* MgPd₂Au₈ (#71): r2SCAN calculated band gap 0.00 eV
* Ca2Fe2Ge2C (C2/m): HSE06 calculated band gap 0.15 eV
* ordered Ba₀.₅Ca₀.₅Pd₅ (#47): r2SCAN calculated band gap 0.00 eV
* Si(CN₂)₂ (#224): HSE06 calculated band gap 5.57 eV
* Rh₃Al (#139): HSE06 calculated band gap 0.00 eV
* Ca₂Pt₅Ge₃ (#72): r2SCAN calculated band gap 0.00 eV
* CaAsN (#11): HSE06 calculated band gap 0.00 eV
* Ba₂In₂Se₅ (#61): r²SCAN+rVV10 calculated band gap 1.91 eV
* AcV₃(BO₃)₄ (#146): r²SCAN+U calculated band gap 1.50 eV
* NiMn(OH)₂Cl₂ (#156): r²SCAN+U+rVV10 calculated band gap 2.52 eV
* Mn₄Ta₂O₉ (#9): HSE06 calculated band gap 3.99 eV [measured: Mn4Ta2O9 (P-3c1): band gap 3.5 eV (powder, UV-vis diffuse reflectance)]
* Sc₆Rh₅Cu (#71): r2SCAN calculated band gap 0.00 eV
* Ta₃Al₅ (#65): r2SCAN calculated band gap 0.00 eV
* Sr₂Si₅N₈ (#31): GW (G0W0 from r²SCAN) calculated band gap 5.07 eV [measured: optical gap 4.4 eV (approximate, reflection spectrum)]
* V₆CoAs (#200): r2SCAN calculated band gap 0.00 eV
* AgCuSn₂Se₄ (#42): r²SCAN+rVV10 calculated band gap 0.00 eV
* Ag₂CuF₄ (#65): r2SCAN calculated band gap 0.97 eV
* C₁₇H₁₄O (#2): r²SCAN+rVV10 calculated band gap 1.94 eV
* Y5BiTe5 (C2/m): HSE06 calculated band gap 0.00 eV
* CaInN (P4/nmm): HSE06 calculated band gap 0.00 eV
* PdSb₃Se₆ (#11): r²SCAN+rVV10 calculated band gap 0.00 eV
* LaNi₃Ir₂ (#65): r2SCAN calculated band gap 0.00 eV
* Sr₄Cu₂Fe₃O₈Se₂ (#139): HSE06 calculated band gap 0.00 eV
* ordered CrSe₀.₅S₁.₅ (#156): r²SCAN+rVV10 calculated band gap 0.35 eV
* C₈H₈ClNO₂ (#4): HSE06 calculated band gap 3.40 eV
* Ba₃InCl₃F₆ (#176): HSE06 calculated band gap 5.74 eV
* C₆H₆N₂OS₂ (#4): HSE06 calculated band gap 2.65 eV
* SrYBS₄ (#11): HSE06 calculated band gap 2.63 eV
* TiV₃Se₈ (#166): HSE06 calculated band gap 0.00 eV
* UPoO (#129): r²SCAN+rVV10 calculated band gap 0.00 eV
* SrCuHg₂F₈ (#2): HSE06 calculated band gap 3.89 eV
* YbAgSe₂ (#19): HSE06 calculated band gap 0.74 eV